[PBE] B20 NiSi (space group P213), +1% uniaxial strain along [001]: cell volume per atom = 12 Å3/atom; vs experiment: unstrained NiSi (Pnma): volume = 12.15 Å³/atom (diffraction)
[revPBE] LiNbO3-type MgSiO3, uniaxial strain ∥ [1-100]: -0.8%: cell volume per atom = 9 Å3/atom; vs experiment: unstrained MgSiO3 (Pbca): volume = 10.42 Å³/atom (diffraction)
[PBE] Fe6CoMn (space group Pmm2): cell volume per atom = 10 Å3/atom
[LAK] simple cubic Sb, P = 1 GPa: cell volume per atom = 31 Å3/atom; vs experiment: Sb (Pm-3m) at ambient pressure: volume = 31.55 Å³/atom (diffraction)
[EAM (force field)] FePt9 (space group P-6m2): cell volume per atom = 15 Å3/atom
[PBE] Pt4MgLi (space group P-6), under biaxial strain of +2.4% in the (0001) plane: cell volume per atom = 16 Å3/atom
[MACE-MPA-0 (machine-learned potential)] PtCs2C2 (space group P-3m1): cell volume per atom = 30 Å3/atom; vs experiment: volume = 28.71 Å³/atom (diffraction)
[PBE] GaIn4N3As2 (space group R3m): cell volume per atom = 20 Å3/atom
[PBEsol] AlGa2P3 (space group Cc): cell volume per atom = 20 Å3/atom
[SCAN] RhGe (space group Pm-3m): cell volume per atom = 14 Å3/atom; vs experiment: RhGe (Pnma): volume = 15.01 Å³/atom (diffraction)
[PET-OMat-S (machine-learned potential)] Al2PAs (space group P3m1), P = 0.5 GPa: cell volume per atom = 22 Å3/atom
[SevenNet-0 (machine-learned potential)] LiNbS2 (space group P-6m2), -0.5% biaxial strain in the (0001) plane: cell volume per atom = 16 Å3/atom; vs experiment: unstrained LiNbS2 (P63/mmc): volume = 15.49 Å³/atom (diffraction)
[Stillinger-Weber (force field)] ZnHgSe2 (space group P3m1), P3m1 site ordering, fraction of unlike pairs = 38%: cell volume per atom = 25 Å3/atom
[SevenNet-0 (machine-learned potential)] Zr2YLiO6 (space group Amm2): cell volume per atom = 14 Å3/atom
[PBE] Zr4HfN5 (space group R-3m), under biaxial strain of -1% in the (0001) plane: cell volume per atom = 12 Å3/atom
[PBE+D3(BJ)] In2CS (space group P3m1): cell volume per atom = 21 Å3/atom
[PBEsol] bcc Ir: cell volume per atom = 15 Å3/atom; vs experiment: Ir (Fm-3m): volume = 14.15 Å³/atom (diffraction)
[PBEsol] Sr2SbCl (space group P3m1): cell volume per atom = 39 Å3/atom
[AM05] Zn2SSe (space group P-4m2): cell volume per atom = 21 Å3/atom
[LDA] Hg3Cd2S3Se2 (space group R3m): cell volume per atom = 26 Å3/atom
[rigid-ion Morse (force field)] Zn3MgO4 (space group Cm), under biaxial strain of +1.2% in the (100) plane: cell volume per atom = 12 Å3/atom
[PBEsol] SnGe4Se2Te3 (space group Cm): cell volume per atom = 25 Å3/atom
[PBE] MoN (space group P63/mmc), -1.6% biaxial strain in the (10-10) plane: cell volume per atom = 10 Å3/atom; vs experiment: unstrained MoN (P63mc): volume = 10.01 Å³/atom (diffraction)
[PBEsol] Zr4Co4BiSb3 (space group P-43m): cell volume per atom = 18 Å3/atom